Computed values

At the HSE06 hybrid DFT level, the (110) surface of TaWMo2 (P4/mmm) (6.7 Å film) shows a calculated band gap of 0.00 eV.
According to HSE06+D3, HgGaTeI (P3m1) has a calculated band gap of 1.56 eV.
According to r2SCAN meta-GGA, Na5HCl4 (I4/mmm) has a calculated band gap of 4.32 eV.
At the HSE06 hybrid DFT level, the (001) surface of CaZrP (P4/nmm) (7.7 Å film) shows a calculated band gap of 0.00 eV.
According to optB88-vdW, a (110)-oriented surface of Hf2Pd2Au (Cmcm) (9.3 Å film) has a calculated band gap of 0.00 eV.
At the HSE06 hybrid DFT level, YRh3P (I4mm) shows a calculated band gap of 0.00 eV.
At the HSE06 hybrid DFT level, Ag6Cu (R-3) shows a calculated band gap of 0.00 eV.
According to r2SCAN+D3(BJ), the (110) surface of Zr2NbAg (P4/mmm) (7.2 Å film) has a calculated band gap of 0.00 eV.
According to HSEsol+SOC, IrRh3 (Pmmm) has a calculated band gap of 0.00 eV.
According to r2SCAN meta-GGA, a (10-10)-oriented surface of Au2Zn3 (P-3m1) (11.1 Å film) has a calculated band gap of 0.00 eV.
According to GGA-PBEsol, the (110) surface of Au4Sn2Bi3 (C2/m) (7.9 Å film) has a calculated band gap of 0.00 eV.
According to GGA-PBEsol, a (010)-oriented surface of ordered Hg0.4Zn0.6S (Imm2) (9.9 Å film) has a calculated band gap of 1.34 eV.
According to HSE06 hybrid DFT, Cu2CdSiS3Se (Cm) has a calculated band gap of 2.09 eV.
According to r2SCAN meta-GGA, a (100) film of Sc2Ni2In (about 7 Å thick (on the ordered crystal's own axes), with Fe for the outermost Ni) has a calculated band gap of 0.00 eV.
According to HSE06 hybrid DFT, a (010)-oriented surface of ordered K0.5Li0.5Br (Cmcm) (7.2 Å film) has a calculated band gap of 5.02 eV.
At the TPSS level, ordered CsMg0.5Cd0.5As (P-4m2) shows a calculated band gap of 0.71 eV.
At the HSE06+D3(BJ) level, a sheet of Nb2Sn3S6Se4 (Cm) (2 layers) shows a calculated band gap of 0.41 eV.
According to r2SCAN meta-GGA, a (110) film of Sr3MgIn2 (about 9 Å thick) has a calculated band gap of 0.00 eV.
According to r2SCAN meta-GGA, a (100)-oriented surface of ZnIn2SnSb4 (I-42m) (9.6 Å film) has a calculated band gap of 0.44 eV.
At the HSE06 hybrid DFT level, a (11-20)-oriented surface of TiTa2NbMo4 (R-3m) (9.0 Å film) shows a calculated band gap of 0.00 eV.
According to PBEsol+DMFT, a (001)-oriented surface of Ba2MoO4 (I4/mmm) (20.2 Å film) has a calculated band gap of 0.00 eV.
At the HSE06 hybrid DFT level, a (001)-oriented surface of V4Rh4Co (I4/mmm) (3.6 Å film) shows a calculated band gap of 0.00 eV.
At the HSE12s level, the (110) surface of AuPb3 (I-42m) (8.5 Å film) shows a calculated band gap of 0.00 eV. Experimentally, bulk AuPb3 (tetragonal, I-42m) has a band gap of 0 eV (a metal, no gap).
At the HISS level, potassium metatantalate (R-3) shows a calculated band gap of 7.04 eV. As measured, KTaO3 (Pm-3m) has a band gap of 3.55 eV (295 K, spectroscopic ellipsometry).